ZnVO3 in Cmcm, Cl substituting for O (4-fold site), 1 in 18
functional: PBEsol
lattice constant a: 5.435 Å
lattice constant b: 10.13 Å
lattice constant c: 5.332 Å
mean distance from the doped site to its 4 nearest neighbours: 2.443 Å
change in volume per atom: 5.004 %

Hg₅Zn₂Se₂Te₅ in No. 8, In_Hg center (site 5 of 5), 1 of 15 replaced
functional: PBEsol
lattice constant a: 7.687 Å
lattice constant b: 4.463 Å
lattice constant c: 25.55 Å
mean distance from the doped site to its 4 nearest neighbours: 2.810 Å
change in volume per atom: 0.548 %

fergusonite-type YVO₄, Ag_V center, 1 of 4 replaced
functional: r2SCAN
lattice constant a: 7.476 Å
lattice constant b: 11.02 Å
lattice constant c: 5.282 Å
mean distance from the doped site to its 4 nearest neighbours: 1.968 Å
change in volume per atom: 0.534 %

V2Co2PtNi3 in I4mm
functional: PBEsol
lattice constant a: 3.554 Å
lattice constant c: 14.64 Å
density: 10.61 g/cm³
mean distance to the nearest neighbour: 2.490 Å
mean distance from Co to its 12 nearest neighbours: 2.514 Å

Cs6Fe2O5 in Cm
functional: r2SCAN
lattice constant a: 7.482 Å
lattice constant b: 12.27 Å
lattice constant c: 7.353 Å

Ti₅InBi₂ in No. 15
functional: r2SCAN
lattice constant a: 12.01 Å
lattice constant b: 10.71 Å
lattice constant c: 5.432 Å

MgZr₅In₆ in No. 2, Ti_Zr center (next to 8 In, 1 Mg and 3 Zr), 1 of 10 replaced
functional: r2SCAN
lattice constant a: 5.439 Å
lattice constant b: 6.247 Å
lattice constant c: 8.241 Å
mean distance from the doped site to its 12 nearest neighbours: 3.093 Å
change in volume per atom: -1.103 %

AuAg₄Al in No. 65
functional: r2SCAN
lattice constant a: 3.921 Å
lattice constant b: 12.76 Å
lattice constant c: 4.049 Å
density: 10.75 g/cm³
mean distance to the nearest neighbour: 2.818 Å
shortest distance between two atoms: 2.818 Å

HfGe₂Si₃N₈ in No. 166, Sn_Si center, 1 of 6 replaced
functional: r2SCAN
lattice constant a: 5.827 Å
lattice constant c: 14.41 Å
mean distance from the doped site to its 6 nearest neighbours: 2.104 Å
change in volume per atom: 4.225 %

NaGeCl₃ in No. 161
functional: r2SCAN
lattice constant a: 7.145 Å
lattice constant c: 19.95 Å

Al₄Ni₃Ag in No. 115
functional: PBEsol
lattice constant a: 3.689 Å
lattice constant c: 7.748 Å
density: 6.172 g/cm³
mean distance to the nearest neighbour: 2.509 Å
mean distance from Al to its 12 nearest neighbours: 2.660 Å

Mg₂Ni₃As in No. 194, In_Mg center, 1 of 12 replaced
functional: r2SCAN
lattice constant a: 4.993 Å
lattice constant c: 7.475 Å
mean distance from the doped site to its 16 nearest neighbours: 2.888 Å
change in volume per atom: 0.600 %

D019 Fe3Ge in P63/mmc
functional: PBEsol
lattice constant a: 5.057 Å
lattice constant c: 4.144 Å
density: 8.689 g/cm³
mean distance to the nearest neighbour: 2.482 Å
shortest distance between two atoms: 2.467 Å
lab value: a = 5.169, c = 4.222 Å (diffraction)

YRh₄Si₂ in No. 136, In_Si center, 1 of 8 replaced
functional: r2SCAN
lattice constant a: 7.634 Å
lattice constant c: 3.783 Å
mean distance from the doped site to its 6 nearest neighbours: 2.608 Å
change in volume per atom: 2.418 %

ordered ZnS₀.₅Te₀.₅ in No. 156, Sb_Zn center (site 1 of 8), 1 of 24 replaced
functional: r2SCAN
lattice constant a: 4.060 Å
lattice constant c: 27.22 Å
mean distance from the doped site to its 4 nearest neighbours: 2.960 Å
change in volume per atom: 1.369 %

WCr₂, (101̄0)-oriented film, film thickness ~8 Å
functional: PBEsol
lattice constant a: 4.759 Å
lattice constant b: 7.796 Å
mean distance to the nearest neighbour: 2.363 Å
height between the outermost atoms: 6.972 Å